Simulation summary

1. Ga4Te3S [P3m1], -3% biaxial strain in the (0001) plane: PBE0@PBE calculated energy band gap 1.78 eV
2. Sn₃SiC₄ [P4̄3m], (001)-plane biaxial strain: +0.75%: DFT-PBEsol calculated energy band gap 1.55 eV
3. CsPbBrCl2 [P4/mmm]: DFT-PBE calculated energy band gap 1.87 eV [experiment: CsPbBrCl2 (alloy, Pnma): band gap = 2.88 eV]
4. BaSrZr2O6 [Cmmm]: DFT-HSE06 calculated energy band gap 4.65 eV
5. Ge₂Si [I4̄m2], +2% (001) biaxial strain, out-of-plane dimension fixed: HSE06@PBE calculated energy band gap 0.84 eV
6. cesium iodide [Pm3̄m], lattice fixed to that of CsBr: WC+SOC calculated energy band gap 3.60 eV [experiment: unstrained CsI (Pm-3m): band gap = 6.2 eV]
7. MgSnO3 [R-3], R-3 order with 62% unlike pairs: DFT-PBEsol calculated energy band gap 0.92 eV [experiment: MgSnO3 (phase not stated): optical gap = 3.38 eV (film, direct allowed, spray-deposited from 1:1 Mg:Sn solution, annealed at 500 C, Tauc plot)]
8. B1 strontium selenide, pressure: 2 GPa: GW (G0W0@PBE) calculated energy band gap 3.47 eV [experiment: SrSe (NaCl structure, Fm-3m) at ambient pressure: band gap = 3.81 eV (2 K, indirect, X-Gamma)]
9. CsAuO [Cmcm]: GW (G0W0@PBE) calculated energy band gap 2.26 eV
10. silver indium sulfide [I4/mcm]: HSE06@PBE calculated energy band gap 1.19 eV [experiment: AgInS2 (chalcopyrite, I-42d): band gap = 1.87 eV (300 K)]
11. La₂NiS₄ [I4/mmm], uniaxial strain ε = -2% along [001]: DFT-PBE calculated energy band gap 0.00 eV
12. Cs₂PtBr₃F₃ [Fmm2]: PBE0 calculated energy band gap 3.37 eV
13. CuBiSeCl₂ [Cmcm], (001)-plane biaxial strain: +1.6%: rev-vdW-DF2 calculated energy band gap 0.71 eV [experiment: unstrained CuBiSeCl2 (Pnma): band gap = 1.33 eV (powder, 300 K, diffuse reflectance)]
14. GeHf₂O₆ [C2], +3.6% (100) biaxial strain, out-of-plane dimension fixed: HSE06@PBE calculated energy band gap 5.85 eV
15. GaAlAsP [Pm], [010] axis strained by -4.5%, remaining dimensions unchanged: GLLB-SC calculated energy band gap 1.53 eV
16. MnSnSe₃ [R3], uniaxial strain ε = +2% along [0001]: DFT-HSE06 calculated energy band gap 0.00 eV